Benchmark for K5H3S5O14 (C2/m)

Volume
- calculated, DFT (r2SCAN): 15.83 Å³/atom
- measured: 15.94 Å³/atom (diffraction)